First-principles data

trigonal Hf$_2$CuAl (space group No. 156) by SevenNet-0 (machine-learned potential) -> volume per atom 18.5 Å3/atom
monoclinic PdPtGeSi (space group No. 6) by PET-OMAD-S (machine-learned potential) -> volume per atom 15.4 Å3/atom
orthorhombic InGaTeSe (space group No. 46) by PBEsol -> volume per atom 26.6 Å3/atom
monoclinic Cd$_2$Bi$_2$S$_4$IBr (space group No. 8), +2.4% biaxial strain in the (001) plane by r2SCAN -> volume per atom 27.2 Å3/atom
Si2Bi2O (space group I4/mmm) by PBE+D3(BJ) -> volume per atom 29.8 Å3/atom
rhombohedral EuPbTe$_2$ (space group No. 166) by PBE -> volume per atom 35.6 Å3/atom
NbNi3 (space group Pmmn), +1.2% biaxial strain in the (010) plane by PBEsol -> volume per atom 12.1 Å3/atom [observed: unstrained NbNi3 (Pmmn): volume = 12.44 Å³/atom (diffraction)]
monoclinic TaNbO$_5$ (space group No. 12), -2% uniaxial strain along [010] by PBE -> volume per atom 13.9 Å3/atom
orthorhombic CdZnSSe (space group No. 25), +2% biaxial strain in the (010) plane by LDA -> volume per atom 23.7 Å3/atom
trigonal tin monocarbide (space group No. 156) by PBEsol -> volume per atom 15.9 Å3/atom
Nb6InSn (space group Pm-3) by PET-OMat-S (machine-learned potential) -> volume per atom 19.0 Å3/atom
trigonal ordered Ge$_{0.75}$Si$_{0.25}$ (space group No. 164) by r2SCAN -> volume per atom 22.1 Å3/atom